First-principles data

crystal & symmetry & case & functional & remark & result & observed \\
\hline
tetragonal intermetallic TiAu$_{4}$ & I4/m & - & SevenNet-0 (machine-learned potential) & - & V/N 17 Å³ per atom & - \\
beta-beryllium nitride & - & - & HSE06 hybrid DFT & - & calculated minimum direct energy gap 6.195 eV; harmonic average of the effective mass of holes over crystal directions 0.747 mₑ & Be3N2 (Ia-3): band gap 3.8 eV (film, ellipsometry) \\
monoclinic Sn$_{4}$HfS$_{8}$Se$_{2}$ & C2/m & (001)-plane biaxial strain: +1.5% & SevenNet-l3i5+D3(BJ) (machine-learned potential) & - & strain-induced change in total energy 2.117 meV atom⁻¹; avg. in-plane stress (+ = tension) 0.948 GPa & - \\
orthorhombic intermetallic MnCo$_{5}$Zn$_{6}$ & Cmmm & - & DFT (PBEsol) & - & density of states N(E) averaged over approximately E$_{F}$ ± 0.4 eV 0.965 states/eV per atom; spin polarization near the Fermi level -49.78 %; largest local magnetic moment (spin contribution) 3.162 μ_B & - \\
GeSc2Te4 & I-4m2 & - & MACE-MPA-0 (machine-learned potential) & without LO-TO splitting & highest phonon wavenumber at q = 0 (without LO–TO splitting) 186 cm^-1 & - \\
monoclinic Zn$_{2}$Cd$_{3}$Te$_{4}$Se & Cm & pressurized to 1.5 GPa & SG4 & - & harmonic average of the effective mass of holes over crystal directions 0.157 mₑ & - \\
rhombohedral CuZnSi$_{2}$O$_{6}$ & R3 & - & r2SCAN meta-GGA & - & V/N 9 Å³ per atom & - \\
hexagonal SiSn & P6$_{3}$mc & - & r2SCAN meta-GGA & - & density 4.484 g/cm³; mean NN distance 2.600 Å; unit cell dimension a 4.238 Å; unit-cell edge length c 6.990 Å; closest interatomic contact involving tin 2.600 Å & - \\
SrCaSe4 & C2/m & - & MACE-MPA-0 (machine-learned potential) & - & formation energy per atom -1.3 eV per atom & - \\
tetragonal intermetallic Sc$_{4}$Pt$_{3}$Zn & P4/mmm & - & DFT-LDA & - & density of states N(E) averaged over approximately E$_{F}$ ± 0.2 eV 0.602 states/eV per atom & - \\
Ta2Mo3 & C2/m & - & MACE-MPA-0 (machine-learned potential) & - & V/N 17 Å³ per atom & - \\
tetragonal intermetallic Ta$_{2}$NbMo$_{3}$ & P4/mmm & - & r2SCAN meta-GGA & - & V/N 17 Å³ per atom & - \\
Pd2B & I4/mcm & - & DFT (PBEsol) & - & formation energy per atom -0.1 eV per atom & - \\
vacancy-ordered double perovskite caesium hexachloroplatinate & - & +1.6% uniaxial strain parallel to [110] & HSE06 hybrid DFT & - & calculated minimum direct energy gap 3.453 eV & unstrained Cs2PtCl6 (Fm-3m): optical gap 2.16 eV (powder) \\
cubic intermetallic FeIr$_{3}$ & Pm$\bar{3}$m & - & r2SCAN meta-GGA & - & Θ$_{D}$ (elastic) 396.6 K & - \\
rhombohedral magnesium cadmium tin telluride (MgCd$_{2}$Sn$_{2}$Te$_{5}$) & R$\bar{3}$m & - & r2SCAN meta-GGA & - & density 6.347 g/cm³; mean NN distance 3.074 Å; unit cell dimension a 4.371 Å; unit-cell edge length c 53.34 Å; mean distance between the tellurium site and the 6 closest atoms 3.088 Å & - \\
monoclinic Ge$_{6}$Si$_{5}$C$_{5}$ & Cm & - & OFR2 & - & density of states N(E) averaged over approximately E$_{F}$ ± 0.4 eV 0.229 states/eV per atom & - \\
orthorhombic tin platinum sulfide (SnPtS$_{4}$) & Pma2 & - & MVS & - & harmonic average of the effective mass of holes over crystal directions 0.995 mₑ & - \\
orthorhombic intermetallic LaFeAl$_{4}$ & Pmma & - & PBEsol+DMFT & - & calculated bandgap 0.0 eV & - \\
trigonal iridium cobalt nickel germanide (IrCo$_{3}$Ni$_{4}$Ge$_{4}$) & P3m1 & - & r2SCAN meta-GGA & - & total magnetic moment per atom 0.3 μ_B/atom & - \\
hexagonal magnesium ruthenium palladium germanide (Mg$_{3}$RuPd$_{2}$Ge$_{3}$) & P$\bar{6}$2m & - & DFT (PBEsol) & - & density of states N(E) averaged over approximately E$_{F}$ ± 0.2 eV 0.451 states/eV per atom & - \\
trigonal intermetallic La$_{2}$Au$_{6}$Zn & P$\bar{3}$m1 & - & PET-MAD-S 1.6 (machine-learned potential) & - & C44 23.26 GPa; ν$_{H}$ 0.435; isotropic aggregate V$_{P}$ 2.909 km/s; S-wave velocity of the polycrystalline material 0.984 km/s; Θ$_{D}$ (elastic) 119.6 K & - \\
hexagonal intermetallic Ti$_{4}$Al$_{3}$ & P6/mmm & +2% [11$\bar{2}$0] uniaxial strain, lateral dimensions fixed & r2SCAN meta-GGA & - & density of states N(E) averaged over approximately E$_{F}$ ± 0.2 eV 0.545 states/eV per atom; strain-induced change in total energy 5.307 meV atom⁻¹; uniaxial tensile stress (negative in compression) 5.098 GPa & - \\
trigonal magnesium lanthanum nickel phosphide (MgLaNi$_{2}$P$_{2}$) & P$\bar{3}$m1 & - & DFT (PBEsol) & - & C33 139.7 GPa; C44 70.54 GPa; ν$_{H}$ 0.284; isotropic aggregate V$_{P}$ 5.849 km/s; S-wave velocity of the polycrystalline material 3.215 km/s; Θ$_{D}$ (elastic) 427.1 K & - \\